First-principles data

* GeNi$_{2}$Sr (No. 166): r2SCAN D(E) averaged from about 0.4 eV below to about 0.4 eV above E$_{F}$ 0.584 states/eV per atom
* AsMgP (No. 24), (1+1) SL: HSE06 incompressibility 45 GPa
* CeO$_{4}$Sn (No. 129), (2+2) SL: MS-PBEl m$_{h}$* (harmonic average over directions) 1.349 m₀
* Mn$_{3}$OTi$_{3}$ (No. 157), (1+1) SL: PBEsol D(E) averaged from about 0.4 eV below to about 0.4 eV above E$_{F}$ 1.035 states/eV per atom, spin polarisation in the vicinity of the Fermi level -10.85 %, largest on-site spin moment 2.680 μ_B
* CdS$_{3}$Se$_{3}$Zn$_{5}$ (No. 146), (2+2) SL: r2SCAN density 4.849 g cm⁻³, mean distance to the closest neighbouring atom 2.393 Å, lattice parameter a 6.860 Å, c lattice constant 38.94 Å, average distance between S and its 4 nearest neighbours 2.397 Å, average distance between Se and its 4 nearest neighbours 2.466 Å
* IrPtSi2 (Pmc21), 1 + 1 superlattice: MACE-MPA-0 (machine-learned potential) arithmetic mean of the Voigt and Reuss shear moduli 87.43 GPa, polycrystalline Young's modulus (Hill) 230.0 GPa, maximum zone-centre vibrational frequency of the computational cell 408.8 cm-1, Poisson's ratio ν$_{H}$ in the Hill approximation 0.315, longitudinal acoustic velocity (polycrystalline average) 5.113 km s⁻¹, polycrystalline transverse sound velocity 2.655 km s⁻¹
* BaS$_{3}$Ti (No. 221): TM computed electronic band gap 0.00 eV [lab value: BaS3Ti (quasi-1D hexagonal, P63cm): band gap 0.35 eV (polarised infrared transmission)]
* RhTa (No. 123): M11-L D(E) averaged from about 0.4 eV below to about 0.4 eV above E$_{F}$ 0.815 states/eV per atom